PBEsol gives a neutral O vacancy (5-fold site) in K3NbO8 in I-42m (24-atom cell) a calculated largest E_g near the Fermi energy of 2.746 eV and a calculated ε(lowest unoccupied) − ε(highest occupied) of 2.746 eV. HSE06@PBE predicts that a neutral Se vacancy defect (site 1 of 4) in trigonal SnZrSe₄ in No. 164 (36-atom supercell) has a calculated largest E_g near the Fermi energy of 1.005 eV and a calculated ε(lowest unoccupied) − ε(highest occupied) of 1.005 eV. PW91 predicts that a neutral Hf interstitial in Hf3ZrO8 in Amm2 (24-atom cell) has a calculated largest E_g near the Fermi energy of 2.024 eV and a calculated ε(lowest unoccupied) − ε(highest occupied) of 1.109 eV. PBEsol gives cubic ordered Cd₀.₇₅Zn₀.₂₅Te in No. 215 a calculated largest E_g near the Fermi energy of 0.752 eV and a calculated ε(lowest unoccupied) − ε(highest occupied) of 0.752 eV. When CsCl (Pm-3m) is measured, the band gap is 8.3 eV. r²SCAN gives alpha-CsCl in No. 221 a calculated largest E_g near the Fermi energy of 5.913 eV and a calculated ε(lowest unoccupied) − ε(highest occupied) of 5.913 eV. LDA gives trigonal Zn₂Cd₂Se₂TeS in No. 156 a calculated largest E_g near the Fermi energy of 0.264 eV and a calculated ε(lowest unoccupied) − ε(highest occupied) of 0.264 eV. r²SCAN predicts that a neutral Si antisite on the C site in cubic ordered Sn₀.₂₅Si₀.₇₅C in No. 215 (64-atom supercell) has a calculated largest E_g near the Fermi energy of 1.277 eV and a calculated ε(lowest unoccupied) − ε(highest occupied) of 1.277 eV. PBE gives Sr replacing K (6-fold site) in monoclinic GaK₃O₃ in No. 12 (1 out of 12) a calculated largest E_g near the Fermi energy of 2.599 eV and a calculated ε(lowest unoccupied) − ε(highest occupied) of 0.000 eV. r²SCAN gives a neutral O vacancy (3-fold site) in NaCu7O4 in C2/m (24-atom cell) a calculated largest E_g near the Fermi energy of 1.091 eV and a calculated ε(lowest unoccupied) − ε(highest occupied) of 1.091 eV. PBEsol predicts that SnC in I-4m2 (under -1.5% of biaxial strain in the (001) plane) has a calculated largest E_g near the Fermi energy of 0.841 eV and a calculated ε(lowest unoccupied) − ε(highest occupied) of 0.841 eV. When Mg0.5Zn0.5O (alloy, P63mc) is measured, the band gap is 4.5 eV (film). PBEsol predicts that a neutral O vacancy defect (site 5 of 6) in trigonal ordered Mg₀.₅Zn₀.₅O in No. 156 (48-atom supercell) has a calculated largest E_g near the Fermi energy of 1.420 eV and a calculated ε(lowest unoccupied) − ε(highest occupied) of 1.420 eV. PBE0 gives a neutral Se vacancy defect (next to 3 Sb) in rhombohedral BiSbSe₃ in No. 160 (35-atom supercell) a calculated largest E_g near the Fermi energy of 1.402 eV and a calculated ε(lowest unoccupied) − ε(highest occupied) of 1.402 eV. TPSS predicts that trigonal ordered Ga₀.₅Al₀.₅N in No. 156 has a calculated largest E_g near the Fermi energy of 2.841 eV and a calculated ε(lowest unoccupied) − ε(highest occupied) of 2.841 eV. PBE+D3(BJ) gives a neutral O interstitial in TiSn2S3Se3 in P3m1 (36-atom cell) (remark: doubtful: the cells may differ in a second way, such as a distortion that only some of them made, so their differences needn't come from the stated change) a calculated largest E_g near the Fermi energy of 0.276 eV and a calculated ε(lowest unoccupied) − ε(highest occupied) of 0.276 eV. In the lab, ZnSe (P63mc) shows a band gap of 2.8 eV (wurtzite, 0 K, direct). HSE06@PBE gives wurtzite ZnSe in No. 186 a calculated largest E_g near the Fermi energy of 2.287 eV and a calculated ε(lowest unoccupied) − ε(highest occupied) of 2.287 eV. r²SCANh+D4 gives Se replacing Br in trigonal ordered CdCl₁.₅Br₀.₅ in No. 156 (1 out of 4) a calculated largest E_g near the Fermi energy of 2.697 eV and a calculated ε(lowest unoccupied) − ε(highest occupied) of 0.000 eV. PBE+D3 predicts that Si substituting for As (site 3 of 4) in Ga5As4Sb in Cm (1 in 12) has a calculated largest E_g near the Fermi energy of 0.391 eV and a calculated ε(lowest unoccupied) − ε(highest occupied) of 0.000 eV. Experiment gives undoped MgO (rock-salt, Fm-3m) a band gap of 7.8 eV (approximate). PW91 predicts that a neutral O vacancy defect in MgO (54-atom supercell) has a calculated largest E_g near the Fermi energy of 2.658 eV and a calculated ε(lowest unoccupied) − ε(highest occupied) of 2.658 eV. r²SCAN predicts that Te replacing Sb in rhombohedral Al₄P₂AsSb in No. 160 (1 out of 4) has a calculated largest E_g near the Fermi energy of 0.905 eV and a calculated ε(lowest unoccupied) − ε(highest occupied) of 0.000 eV. Experimentally, undoped Ba2ScTaO6 (Fm-3m) has a band gap of 4.66 eV (powder, diffuse reflectance). HSE06+D3(BJ)-ATM gives Cl substituting for O (next to 1 Ta) in Ba2ScTaO6 in P4/mmm (1 in 24) a calculated largest E_g near the Fermi energy of 2.192 eV and a calculated ε(lowest unoccupied) − ε(highest occupied) of 0.000 eV. PBE0 predicts that Sb replacing S (next to 3 Mg and 1 Zn) in monoclinic ZnCdMg₂S₄ in No. 6 (1 out of 16) has a calculated largest E_g near the Fermi energy of 1.282 eV, a calculated ε(lowest unoccupied) − ε(highest occupied) of 0.000 eV and a highest spin moment of any atom of 0.331 μB. Measurements on undoped BaGa4Se7 (Pc) find a band gap of 2.91 eV (80 K). revPBE+D3(BJ) predicts that Sb substituting for Se (site 7 of 7) in BaGa4Se7 in Pc (1 in 14) has a calculated largest E_g near the Fermi energy of 0.762 eV and a calculated ε(lowest unoccupied) − ε(highest occupied) of 0.000 eV. LDA predicts that InGa6AlN8 in Cm has a calculated largest E_g near the Fermi energy of 1.377 eV and a calculated ε(lowest unoccupied) − ε(highest occupied) of 1.377 eV. PBEsol predicts that MgHgZn2S4 in P3m1 has a calculated largest E_g near the Fermi energy of 0.965 eV and a calculated ε(lowest unoccupied) − ε(highest occupied) of 0.965 eV. PBEsol gives pyrite-type ZnSe₂ in No. 205 a calculated largest E_g near the Fermi energy of 0.687 eV and a calculated ε(lowest unoccupied) − ε(highest occupied) of 0.687 eV. Experimentally, BiSCl (Pnma) has a band gap of 1.89 eV (experimental value quoted from Springer Materials). TASK gives demicheleite-(Cl) (BiSCl) a calculated largest E_g near the Fermi energy of 2.829 eV and a calculated ε(lowest unoccupied) − ε(highest occupied) of 2.829 eV. In experiments on undoped LaCl3 (P63/m), the optical gap is 6.53 eV (10 K, luminescence excitation spectrum). rev-vdW-DF2 gives a neutral Li interstitial in hexagonal LaCl3 in P63/m (24-atom cell) a calculated largest E_g near the Fermi energy of 4.182 eV and a calculated ε(lowest unoccupied) − ε(highest occupied) of 0.000 eV. PBE0@PBE gives trigonal MoW₃Se₆Te₂ in No. 156 a calculated largest E_g near the Fermi energy of 1.529 eV and a calculated ε(lowest unoccupied) − ε(highest occupied) of 1.529 eV. LDA gives trigonal InAl₂Y₃N₆ in No. 157 a calculated largest E_g near the Fermi energy of 1.292 eV and a calculated ε(lowest unoccupied) − ε(highest occupied) of 1.292 eV. HSE06@PBE gives a neutral B vacancy in cristobalite-type BAsO4 in I-4 (30-atom cell) (remark: doubtful) a calculated largest E_g near the Fermi energy of 3.152 eV. As measured, undoped Se (hexagonal selenium, P3121) has a band gap of 1.8 eV (quoted experimental value). HSE06+D3(BJ) predicts that a neutral Se vacancy in trigonal Se in P3221 (27-atom cell) has a calculated largest E_g near the Fermi energy of 0.624 eV and a calculated ε(lowest unoccupied) − ε(highest occupied) of 0.078 eV. PBE0 predicts that Al3PAsSb in P3m1 has a calculated largest E_g near the Fermi energy of 1.830 eV and a calculated ε(lowest unoccupied) − ε(highest occupied) of 1.830 eV.